compound	space group	case	functional	remark	result	experiment
rhombohedral Mg5S2SeTe2	R3m, No. 160	-	PBE0	-	theoretical smallest valence-to-conduction band gap at the same k-point 3.042 eV	-
O1-NiO2	P-3m1	-1.6% uniaxial strain along [1-100]	M06-SX	-	theoretical smallest valence-to-conduction band gap at the same k-point 3.368 eV	-
monoclinic Li3POSe3	Cm, No. 8	-	DD-PBE0	-	theoretical smallest valence-to-conduction band gap at the same k-point 4.103 eV	-
Ag2ZnSiSTe3	Cm	on the lattice of Ag2CdSiSTe3	HSE06	-	theoretical smallest valence-to-conduction band gap at the same k-point 0.925 eV	-
ZrTi2Se6	R-3	+4.5% biaxial strain in the (0001) plane	HSE06+D3(BJ)	-	theoretical smallest valence-to-conduction band gap at the same k-point 0.517 eV; strain energy 38.64 meV/atom; mean in-plane stress σ∥ (positive = tensile) 5.989 GPa	-
2H-tungsten diselenide	P63/mmc, No. 194	shear strain of +2.4% between the [11-20] and [1-100] directions	r2SCAN+D3(BJ)	-	theoretical smallest valence-to-conduction band gap at the same k-point 1.611 eV	unstrained WSe2 (2H, P63/mmc): smallest direct gap = 1.73 eV
orthorhombic Sc5AlN6	Pmmm, No. 47	-	PBEsol	doubtful: the gap is so narrow that the bands may be crossed or inverted	theoretical smallest valence-to-conduction band gap at the same k-point 0.072 eV	-
trigonal LiIrTe2	P-3m1, No. 164	-	r²SCAN	-	theoretical smallest valence-to-conduction band gap at the same k-point 0.696 eV	-
Ruddlesden-Popper barium orthostannate	-	-	DD-r2SCANH	-	theoretical smallest valence-to-conduction band gap at the same k-point 5.671 eV	-
rhombohedral GaBP2	R3m, No. 160	+1% (10-10) biaxial strain	HSE06	-	theoretical smallest valence-to-conduction band gap at the same k-point 2.009 eV	-
half-Heusler NbRuSb	F-43m, No. 216	-2.4% (001) biaxial strain	HSE06	-	theoretical smallest valence-to-conduction band gap at the same k-point 2.174 eV	-
γ-InSe	R3m	-	evGW@r2SCAN	-	theoretical smallest valence-to-conduction band gap at the same k-point 1.552 eV	smallest direct gap = 1.35 eV (rhombohedral)
monoclinic PbNb2O6 (lead metaniobate)	C2/m, No. 12	+3% biaxial (001) strain at constant perpendicular cell length	r²SCAN	-	theoretical smallest valence-to-conduction band gap at the same k-point 3.276 eV	-
rhombohedral NaAg2InCl6	R3, No. 146	-1.5% (0001) biaxial strain	HSE06	-	theoretical smallest valence-to-conduction band gap at the same k-point 3.343 eV	-
orthorhombic Zn2CdSe2Te	Cmc21, No. 36	-	HSE06	-	theoretical smallest valence-to-conduction band gap at the same k-point 1.941 eV	-
monoclinic MgMoO4 (magnesium molybdate)	P21/c, No. 14	-	HISS	-	theoretical smallest valence-to-conduction band gap at the same k-point 7.022 eV; shear modulus (VRH average) 9.05 GPa; Hill-averaged Young's modulus 23.43 GPa; Poisson's ratio νH in the Hill approximation 0.294; speed of sound (longitudinal, polycrystalline) 4.001 km/s; isotropic aggregate VS 2.159 km/s	MgMoO4 (C2/m): band gap = 4.97 eV (single crystal, optical absorption edge)
tetragonal BaSrCa2Sb2O	I4mm, No. 107	-2.4% (001) biaxial strain	PBEsol0	-	theoretical smallest valence-to-conduction band gap at the same k-point 1.704 eV; strain energy 12.05 meV/atom; mean in-plane stress σ∥ (positive = tensile) -2.942 GPa	-
monoclinic KSnFI2	P21/m, No. 11	+3% (001) biaxial strain	evGW@r2SCAN	-	theoretical smallest valence-to-conduction band gap at the same k-point 4.348 eV	-
orthorhombic MgCd2S3	Immm, No. 71	shear strain of +3% between the [010] and [001] directions	WC	-	theoretical smallest valence-to-conduction band gap at the same k-point 0.643 eV	-
orthorhombic InGaS3	Cmc21, No. 36	uniaxial strain ∥ [100]: -3%, transverse dimensions constant	r2SCAN+D3(BJ)-ATM	-	theoretical smallest valence-to-conduction band gap at the same k-point 2.524 eV	unstrained InGaS3 (P61): band gap = 2.73 eV (imaging spectroscopic ellipsometry)
rhombohedral RbMg2BO3Br2	R32, No. 155	-	PBEsol0	-	theoretical smallest valence-to-conduction band gap at the same k-point 6.372 eV	-
orthorhombic Sr2MgSb2	Cmc21, No. 36	-	DD-r2SCANH	-	theoretical smallest valence-to-conduction band gap at the same k-point 1.967 eV	-
rhombohedral ordered Ga0.5Al0.5N	R3m, No. 160	+3.6% biaxial (0001) strain at constant perpendicular cell length	DD-r2SCANH	-	theoretical smallest valence-to-conduction band gap at the same k-point 3.874 eV	-
monoclinic TlCl2Br	Cm, No. 8	under an applied pressure of 4.5 GPa	PBEsol+D3(BJ)	-	theoretical smallest valence-to-conduction band gap at the same k-point 1.403 eV	-